{"compound": "rorisite (CaFCl)", "method": "r2SCAN+rVV10", "theoretical lowest direct bandgap [eV]": 6.268}
{"compound": "HfCoGe₂Si₂", "space_group": "R3m", "method": "MACE-MPA-0 (machine-learned potential)", "elastic stiffness c44 [GPa]": 82.74, "polycrystalline Poisson's ratio ν (Hill average)": 0.299, "longitudinal acoustic velocity (polycrystalline average) [km/s]": 5.085, "polycrystalline transverse sound velocity [km/s]": 2.723, "θD from elastic constants [K]": 357.4}
{"compound": "RbCs₄F₃Br₂", "space_group": "P4/mmm", "method": "PET-MAD-S 1.6+D3(BJ) (machine-learned potential)", "formation energy per atom [eV/atom]": -2.53}
{"compound": "tetragonal bismuth(III) oxybromide", "space_group": "P4/nmm", "experimental value": "smallest direct gap = 3.0 eV (293 K, optical absorption)", "method": "HSE03", "theoretical lowest direct bandgap [eV]": 3.070}
{"compound": "Al₃PAs₂", "space_group": "Cmc2₁", "method": "RPBE", "remark": "doubtful", "conduction-band effective mass [m_e]": 0.32}
{"compound": "Sr₂GaSbO₆", "space_group": "Fm3̄m", "method": "HSE06@PBE", "theoretical lowest direct bandgap [eV]": 2.800}
{"compound": "Al2AsSb", "space_group": "P3m1", "system": "on the lattice of Ga2AsSb", "method": "PET-OMat-S+D3(BJ) (machine-learned potential)", "G_Hill [GPa]": 31.66, "isotropic Young's modulus in the Voigt–Reuss–Hill (VRH) scheme [GPa]": 81.05, "elastic stiffness c11 [GPa]": 107.5, "elastic stiffness c12 [GPa]": 39.40, "elastic stiffness c13 [GPa]": 34.28, "elastic stiffness c33 [GPa]": 121.5}
{"compound": "h-boron nitride", "system": "-1.6% uniaxial strain along [1-100]", "method": "SCAN", "remark": "doubtful", "mh* (harmonic average over directions) [m_e]": 1.186}
{"compound": "LiZnH2", "space_group": "P4/mmm", "method": "PET-OMAD-S (machine-learned potential)", "G_Hill [GPa]": 23.93, "isotropic Young's modulus in the Voigt–Reuss–Hill (VRH) scheme [GPa]": 61.82, "elastic stiffness c11 [GPa]": 101.2, "elastic stiffness c12 [GPa]": 62.17, "elastic stiffness c13 [GPa]": 18.83, "elastic stiffness c33 [GPa]": 68.47}
{"compound": "Ge₂ZrSiO₆", "space_group": "Pmm2", "method": "DFT-r2SCAN", "volumetric mass density [g/cc]": 4.854, "nearest-neighbor distance averaged over all atoms [angstrom]": 1.850, "a [angstrom]": 3.849, "b [angstrom]": 7.172, "lattice parameter c [angstrom]": 4.468, "mean distance between the silicon site and the 5 closest atoms [angstrom]": 1.787}
{"compound": "TiO2", "space_group": "P6222", "system": "+3% shear strain between [1-100] and [11-20]", "method": "PET-MAD-S 1.6+D3(BJ) (machine-learned potential)", "E_strained − E_unstrained [meV/atom]": 0.913, "shear stress τ [GPa]": 0.502}
{"compound": "RuCo3NiSi10", "space_group": "Cm", "method": "DFT-r2SCAN", "volume [Å³ per atom]": 13.0}
{"compound": "FeNbS₄", "space_group": "P2/m", "method": "DFT-r2SCAN", "N(E) within ~0.2 eV of EF [states/eV per atom]": 0.390, "spin polarization P close to the Fermi level [%]": -66.79, "maximum local spin moment [μB]": 1.231}
{"compound": "PdAu₂In₃", "space_group": "R3m", "method": "PET-MAD-S 1.6 (machine-learned potential)", "bulk modulus K [GPa]": 81}
{"compound": "WGeSi", "space_group": "Cmcm", "system": "-0.8% uniaxial strain along [100]", "method": "PET-OMAD-S (machine-learned potential)", "volume [Å³ per atom]": 14.1}
{"compound": "Hf2Zr2Cr3Fe5", "space_group": "P63/mmc", "method": "DFT-PBE", "net magnetization [μB/atom]": 0.63}
{"compound": "InGa₅N₆", "space_group": "R3", "system": "+0.8% biaxial strain in the (11-20) plane", "method": "GFN1-xTB (tight binding)", "E_strained − E_unstrained [meV/atom]": 0.991, "average in-plane stress (tensile positive) [GPa]": 1.451}
{"compound": "Ga₂AlPSb₂", "space_group": "P3m1", "system": "+2.25% biaxial strain in the (0001) plane", "method": "DFT-r2SCAN", "volume [Å³ per atom]": 27.1}
{"compound": "B2 TaRu", "space_group": "Pm-3m", "experimental value": "a = 3.187 Å (diffraction); TaRu (L1_0, P4/mmm): density = 14.83 g/cm³", "method": "DFT-PBEsol", "volumetric mass density [g/cc]": 15.12, "nearest-neighbor distance averaged over all atoms [angstrom]": 2.720, "a [angstrom]": 3.140, "mean distance between the tantalum site and the 8 closest atoms [angstrom]": 2.720}
{"compound": "LiScN₂Br₂", "space_group": "P2₁/c", "method": "PET-MAD-S 1.6 (machine-learned potential)", "bulk modulus K [GPa]": 38}
{"compound": "Mg₂ZnO₃", "space_group": "P6̄m2", "method": "optB86b-vdW", "theoretical electronic band gap [eV]": 1.92}
{"compound": "YSc2In2N5", "space_group": "R3m", "system": "+2% biaxial strain in the (0001) plane, other dimensions held", "method": "DFT-PBEsol", "nearest-neighbor distance averaged over all atoms [angstrom]": 2.320, "smallest first-neighbour distance of scandium [angstrom]": 2.278, "longest Sc bond length in the first coordination shell [angstrom]": 2.337}
{"compound": "Pb₂RuNbO₆", "space_group": "I4/m", "method": "DFT-r2SCAN", "N(E) within ~0.2 eV of EF [states/eV per atom]": 0.321, "spin polarization P close to the Fermi level [%]": -99.90, "maximum local spin moment [μB]": 0.827}
{"compound": "MgAgAs-type ScAuSn", "system": "+1.5% uniaxial strain along [001]", "method": "DFT-PBEsol", "remark": "without LO-TO splitting", "highest Γ-point phonon frequency [cm-1]": 204}